| Crystal | Symmetry | Theory | Remark | Result | measured |
|---|---|---|---|---|---|
| triclinic PbVO(PO4) | P-1 | r²SCAN+U | - | volume 12.9 Å³ per atom | - |
| K2NaInI6 | R3 | r²SCAN+rVV10 | - | energy of formation -1.18 eV per atom | - |
| orthorhombic BaPt3As | Cmcm | r2SCAN | - | field gradient Vzz (Ba) 1.39 ×10²¹ V/m²; field gradient's asymmetry (Ba) 0.83; quadrupole coupling size (Ba) 7.93 MHz; highest NQR line (Ba) 4.39 MHz; field gradient Vzz (As) -6.46 ×10²¹ V/m²; field gradient's asymmetry (As) 0.81 | - |
| orthorhombic WMnB | Pnma | r2SCAN | - | site moments (W) -0.06 μB; site moments (Mn) 1.92 μB; site moments (B) -0.06 μB | - |
| CrPd5Sb | P4/mmm | r2SCAN | - | sizes of spin moments (with spin-orbit coupling, Cr) 3.53 μB | - |
| tetragonal TiPd4In3 | P4/mmm | r2SCAN | - | electrons per atom (filled shells, In 5p) 2.2; band centre from the Fermi level (filled shells, In 5p) -3.55 eV | - |
| CdS | Pm-3n | HSE06 | - | theoretical least direct gap 2.33 eV; theoretical band gap with spin-orbit coupling 2.31 eV | CdS (P63mc): band gap 2.42 eV; CdS (wurtzite, P63mc): band gap 2.5 eV (bulk) |
| hexagonal Ho3CuSnS7 | P63 | HSE06 | 4f levels left out | theoretical band gap 2.51 eV | - |
| orthorhombic Ba2InSi | Amm2 | r2SCAN | - | net moment 0.14 μB per atom | - |
| Ce2Fe17C3 | R-3m | r2SCAN | - | mean Bader charge (Ce) 1.59 e; mean Bader charge (Fe) 0.06 e; mean Bader charge (C) -1.40 e | - |
| monoclinic Ca2NiP2 | C2/m | r2SCAN | - | absorption of a small sphere in water (400 to 700 nm) 17 μm²/μm³; absorption of a small sphere in water (700 to 1350 nm) 7.6 μm²/μm³ | - |
| orthorhombic Ta2WAu | Cmmm | r2SCAN | - | unscreened plasma energy of free electrons 5.48 eV; least unscreened plasma energy over polarisations 3.95 eV; lowest plasmon 15.58 eV; plasmonic quality −ε1/ε2 at 633 nm 0.09; sunlight absorbed by an opaque piece 37 %; daylight through a 10 nm film 19 % | - |